Calculated properties

PBEsol, from the optical spectrum gives rock-salt LaTe (#225) (wavelength: 633, thickness: 10) a free-carrier plasma frequency ωp of 4.98 eV. r2SCAN predicts that a Nb₅VBi(0 0 1) slab (#129) has a γ_surf of 0.13 J m⁻². r2SCAN+rVV10 predicts that ReGaGe (#107) has a calculated smallest direct gap of 0.55 eV. r2SCANh gives Mg₃CdZn₄Si₆As₁₂S₂ (#1) a bandgap calculated with spin–orbit coupling (SOC) of 2.32 eV and an E_hull (compound itself excluded from the hull) of 42 meV/atom. r2SCAN, from the optical spectrum gives Sc12Hf4N15 (Im-3m) a free-carrier plasma frequency ωp of 3.58 eV. r2SCAN+U gives Ca₂AgNi₂V₂O₈(AsO₄) (#14) a bulk elastic modulus of 100 GPa. r2SCAN gives Be₂CrTe₃ (#131) a V/N of 25.1 Å3/atom. r2SCAN gives Li₂ZrAlB₈ (#191) a net magnetization of 0.00 μB/atom. In experiments on Bi2MoO6 (Aurivillius layered, Pca21), the band gap is 2.72 eV (powder, 300 K, UV-Vis diffuse reflectance). In experiments on Bi2MoO6 (koechlinite, Pca21), the density is 8.281 g/cm³ (X-ray density). HSE06 gives Bi₂MoO₆ (#41) a calculated smallest direct gap of 3.51 eV, a bandgap calculated with spin–orbit coupling (SOC) of 3.47 eV, a density of 7.85 g cm⁻³ and an E_hull (compound itself excluded from the hull) of -4 meV/atom. r2SCAN predicts that Ra4Ba4PtHf7O24 (P-3m1) has a density of 9.04 g cm⁻³, an E_hull (compound itself excluded from the hull) of 11 meV/atom and a cohesion energy of 6.67 eV per atom. PBEsol predicts that LiRu₇Rh₄ (#156) has a formation enthalpy of -0.01 eV per atom. r2SCAN gives Li₃Lu₄Mg₃Ni₄Bi₇ (#146) a formation enthalpy of -0.40 eV per atom. r2SCAN+rVV10 predicts that BiSbSe3 (P2/m) has a density of 6.68 g cm⁻³ and a cohesion energy of 3.03 eV per atom. r2SCAN+rVV10 gives NaY₆Bi₂MgTe₆ (#156) a bulk elastic modulus of 48 GPa. r2SCAN predicts that Si₅N₆ (#11) has a net magnetization of 0.00 μB/atom. r2SCAN+rVV10, from the optical spectrum gives ZnIn5O8 (F-43m) a free-carrier plasma frequency ωp of 3.07 eV.